tetragonal HfZrTiSiO₈ in I4̄m2
functional: MACE-MPA-0 (machine-learned potential)
V/N: 12 Å³ per atom

trigonal SnZnSeTe in P3m1
functional: PBEsol
V/N: 32 Å³ per atom

monoclinic Ga₂AlSbAs₂ in Cm
functional: PBEsol
V/N: 25 Å³ per atom

cubic PrAu₂Cd in Fm3̄m
functional: MACE-MPA-0 (machine-learned potential)
remark: not the ground state
V/N: 23 Å³ per atom

half-Heusler ScNiSb in F-43m
functional: PET-OMAD-S (machine-learned potential)
V/N: 18 Å³ per atom

trigonal Sn₂ZnS₃ in P3̄m1
functional: PET-OMAD-S (machine-learned potential)
V/N: 21 Å³ per atom

IrCo in R-3m, +0.5% biaxial strain in the (0001) plane
functional: MACE-MPA-0 (machine-learned potential)
V/N: 13 Å³ per atom

rhombohedral ordered ScGa₀.₅Al₀.₅O₃ in R3, +3% biaxial strain in the (0001) plane
functional: PBEsol
V/N: 11 Å³ per atom

2H-SiC in P6₃mc, +0.75% biaxial strain in the (0001) plane
functional: r2SCAN
V/N: 10 Å³ per atom
expt.: unstrained SiC (P63mc): volume 10.34 Å³/atom (diffraction)

L12 Ag₃Mg in Pm3̄m
functional: PET-OMAD-S (machine-learned potential)
V/N: 17 Å³ per atom
expt.: volume 17.34 Å³/atom (diffraction)

corundum-type In₂O₃, -1% biaxial strain in the (0001) plane
functional: PET-OMat-S (machine-learned potential)
V/N: 13 Å³ per atom
expt.: unstrained In2O3 (R-3c): volume 12.61 Å³/atom (diffraction)

monoclinic ordered PbS₀.₃₇₅Se₀.₆₂₅ in Pm
functional: rev-vdW-DF2
V/N: 28 Å³ per atom

HfZr3O8 in P-4m2
functional: PBEsol
V/N: 11 Å³ per atom

orthorhombic GaScBN₃ in Amm2
functional: rVV10
V/N: 12 Å³ per atom

monoclinic ordered In₀.₅Ga₀.₅P₀.₅Sb₀.₂₅As₀.₂₅ in Cm
functional: PBEsol
V/N: 25 Å³ per atom

trigonal ordered Mg₀.₂₅Zn₀.₇₅O in P3m1, -1.5% biaxial strain in the (10-10) plane
functional: rigid-ion Morse (force field)
V/N: 12 Å³ per atom